| formula | symmetry | system | measured | method | atomic volume [Å³ per atom] |
|---|---|---|---|---|---|
| Al4 Hg1 S1 Sb4 | #160 | - | - | DFT-PBEsol | 28.4 |
| Cd1 Li1 Na1 S3 Se1 Sn1 | #1 | - | - | DFT-r2SCAN | 25.6 |
| Cd3 K6 O1 | #12 | - | - | DFT-r2SCAN | 38.7 |
| Ga2 In1 P1 Sb2 | #156 | - | - | DFT-PBEsol | 27.5 |
| Ag1 Cd1 Li1 O2 | #156 | - | - | DFT-r2SCAN | 13.1 |
| Ag1 Ca1 La1 Pd1 | #216 | - | - | DFT-r2SCAN | 24.7 |
| Mg3 Ru1 Sc2 | #123 | - | - | DFT (LDA) | 19.9 |
| In1 O2 Ti4 Zn1 | #187 | (10$\bar{1}$0) biaxial strain, ε = +1.2% | - | HISS | 13.5 |
| Cs2NaTaTe2Se2 | C2 | - | - | DFT-r2SCAN | 39.5 |
| Hf1 S3 Te1 Zr1 | #156 | - | - | DFT (LDA) | 23.1 |
| GaPO$_{4}$ (gallium orthophosphate) | #216 | - | GaPO4 (P3121): volume = 12.74 Å³/atom (293 K, diffraction) | DFT-HSE06 | 18.6 |
| Cd1 Hg3 Se3 Te1 | #160 | - | - | Stillinger-Weber (force field) | 29.4 |